LaAg2Ga2 [I4/mmm] was studied in DFT (LDA), where its volume equals 20 Å³/atom.
Within DFT-PBEsol, Sr3CaBr8 [I4/mmm] (-1.5% uniaxial strain along [001]) is found to have a lowest optical phonon at the zone centre (negative if imaginary) of 21.60 cm⁻¹.
FeRu2In [R-3m] was studied in MACE-MPA-0 (machine-learned potential), where its bulk modulus equals 186 GPa.
Y2NbVO8 [I-4m2] was studied in PET-MAD-S 1.6 (machine-learned potential), where its volume equals 14 Å³/atom.
Within B3PW91, wurtzite InSb [P63mc] (remark: doubtful: the run may have ended in a false, metastable or unconverged electronic or spin state) is found to have a theoretical band gap of 0.0 eV. Experimentally, InSb (cubic, F-43m) has a band gap of 0.18 eV (300 K).
Hf2MoAl3 [R-3m] was studied in optB88-vdW, where its density of states within about 0.2 eV of the Fermi level equals 0.676 states/eV per atom.
PdAg [P-6m2] was studied in DFT-r2SCAN, where its theoretical band gap equals 0.0 eV.
Mg3CdO4 [Cmmm] was studied in WC, where its theoretical band gap equals 2.3 eV.
Within PET-OMAD-S (machine-learned potential), ScCuSnS3 [P21/m] is found to have a volume of 19 Å³/atom.
orthorhombic-I ZrO2 [Pbca] was studied in DFT-r2SCAN, where its lattice constant a equals 5.099 Å, its lattice constant b equals 10.09 Å, its lattice constant c equals 5.270 Å, its density equals 6.035 g/cm³, its mean distance to the nearest neighbour equals 2.086 Å and its mean distance from Zr to its 7 nearest neighbours equals 2.163 Å. In experiments on ZrO2 (Pbca), a = 10.086, b = 5.261, c = 5.091 Å (powder, time-of-flight neutron diffraction, on the paper's own axes). In experiments on ZrO2 (monoclinic, P21/c), the density is 5.65 g/cm³.
Within GFN1-xTB (tight binding), SnGe9 [R3m] is found to have a volume of 25 Å³/atom.
Within DFT-HSE06, Cu2Al2SeS3 [C2] (under uniaxial strain of +2% in the [010] direction) is found to have a volume of 20 Å³/atom.
AlB2N3 [Cmc21] (at 12 GPa) was studied in r2SCAN+D3(BJ), where its theoretical smallest direct gap equals 5.213 eV.
Within MACE-MPA-0 (machine-learned potential), VRuIrGa [F-43m] (at 3 GPa) is found to have a volume of 14 Å³/atom.
Within DFT-r2SCAN, Ti3Ru2Ga [P4/mmm] is found to have a volume of 15 Å³/atom.
Within DFT-PBEsol, SrZn2Ga [R-3m] is found to have a volume of 22 Å³/atom.
Ni3ZnC [Pm-3m] (+1.6% (001) biaxial strain) was studied in DFT-HSE06, where its volume equals 11 Å³/atom.
SrScInO4 [Cmc21] was studied in SevenNet-l3i5 (machine-learned potential), where its bulk modulus equals 123 GPa.
LaTaO4 [Cmc21] (-1.2% biaxial strain in the (010) plane) was studied in DFT-HSE06, where its theoretical band gap equals 5.0 eV.
GeSi2C2Sn [I-4m2] was studied in PET-OMat-S (machine-learned potential) (remark: without LO-TO splitting), where its highest zone-center phonon equals 610 cm-1.
Within DFT-HSE06, HgAl2Se2 [R-3m] is found to have a theoretical smallest direct gap of 2.324 eV.
Within DFT-PBEsol, Y2ScPt6Pd3 [C2/m] (+0.75% (010) biaxial strain) (remark: without LO-TO splitting) is found to have a highest zone-center phonon of 219 cm-1.
Within PET-MAD-S 1.6 (machine-learned potential), Sn5Pb4Si3 [P3m1] is found to have an elastic constant C44 of 15.30 GPa, a Poisson's ratio (Hill average) of 0.312, a longitudinal speed of sound in a polycrystal of 3.263 km/s, a transverse speed of sound in a polycrystal of 1.704 km/s and an elastic Debye temperature of 176.4 K.
MgZnO2 [R3m] (-2% (0001) biaxial strain) was studied in DFT-PBEsol, where its lattice constant a equals 3.170 Å, its lattice constant c equals 15.95 Å, its density equals 4.369 g/cm³, its mean distance to the nearest neighbour equals 1.954 Å, its shortest distance from Mg to its first shell of neighbours equals 1.944 Å and its longest distance from Mg to its first shell of neighbours equals 1.967 Å.
Within DFT-PBEsol, CsK3Cl4 [Cmmm] (+4.5% (010) biaxial strain) is found to have a theoretical band gap of 4.7 eV.
Within DFT-r2SCAN, Ca2ZnO2I2 [C2/m] is found to have a density of 4.392 g/cm³, a mean distance to the nearest neighbour of 2.360 Å, a lattice constant a of 11.28 Å, a lattice constant b of 4.033 Å, a β of the conventional cell of 121.3 ° and a mean distance from the Ca site to its 3 nearest neighbours of 2.304 Å.
Within MS-B86bl, CuInTe2 [R3m] (remark: doubtful: it includes the strain energy of another functional's geometry) is found to have a formation energy of -0.2 eV/atom. When CuInTe2 (I-42d) is measured, the formation enthalpy is -107.1 kJ/mol.
Within DFT-HSE06, AlGaPSb [Pmc21] is found to have a theoretical band gap of 0.9 eV.
Within r2SCAN+rVV10, Ti4NbCo5 [P4/mmm] (at 4.5 GPa) is found to have a magnetic moment of 0.5 μB/atom.
TiPtCuZn [I-4m2] was studied in DFT-PBEsol (remark: without LO-TO splitting), where its highest zone-center phonon equals 239 cm-1.
Within DFT-HSE06, CsNa2Bi [Fm-3m] (using the CsNa2Sb cell parameters) is found to have a theoretical smallest direct gap of 0.703 eV.
Within AM05, Mg2Hg2Se3Te [P3m1] (+2% (0001) biaxial strain) is found to have an energy relative to the unstrained cell of 5.365 meV/atom and a mean in-plane stress, positive in tension of 1.440 GPa.